Relaxed structures from a DFT study of Bi on Al's site in AlAs (F-43m)

They can include metastable forms and reference structures, such as a clean host or a free molecule. Learned potentials proposed many of the starting structures, and made any amorphous part.

A periodic cell (Al26As27Bi, charge -1, atomic moments summing to 0.4 μB), relaxed in r2SCAN with forces of up to 0.21 eV/Å left:
54
Lattice="-8.5181 0 8.5181 0 8.5181 8.5181 -8.5181 8.5181 0" pbc="T T T"
Al -5.704 2.918 2.815
Al -2.926 0.073 2.921
Al -8.565 5.67 2.899
As -7.122 7.129 4.25
As -4.262 4.319 4.255
As -9.956 9.993 4.273
Al -5.592 0.072 5.593
Al -8.51 2.835 5.714
Al -2.821 2.919 5.697
Al -5.688 5.731 5.679
Al -8.539 8.544 5.674
Al -5.67 11.343 5.675
As -7.093 4.29 7.089
As -9.943 7.107 7.09
As -4.259 7.127 7.114
As -12.759 9.991 7.082
As -7.111 9.952 7.106
As -9.918 12.867 7.119
Al -11.323 2.836 8.53
Al -5.701 2.85 8.508
Al -14.133 5.667 8.472
Al -8.518 5.69 8.518
Al -11.357 8.542 8.498
Al -5.681 8.542 8.535
Al -8.521 11.391 8.515
Al -2.91 5.666 8.558
Bi -8.487 16.491 8.559
As -9.945 4.29 9.945
As -12.784 7.129 9.915
As -7.092 7.107 9.945
As -15.597 10.015 9.949
As -9.927 9.953 9.927
As -12.813 12.727 9.94
As -7.125 12.866 9.91
As -4.281 9.991 9.951
As -10.315 15.399 10.298
Al -8.525 2.847 11.331
Al -11.354 5.732 11.35
Al -14.219 8.541 11.333
Al -8.5 8.542 11.358
Al -11.362 11.344 11.366
Al -14.194 14.18 11.362
As -15.616 12.725 12.743
As -9.92 7.127 12.781
As -12.771 9.911 12.783
As -7.083 9.991 12.76
As -9.931 12.72 12.815
As -12.774 15.607 12.778
Al -8.476 5.667 14.13
Al -11.326 8.537 14.23
Al -11.357 14.174 14.194
As -15.253 15.402 15.245
As -9.929 9.981 15.631
As -12.736 12.72 15.621
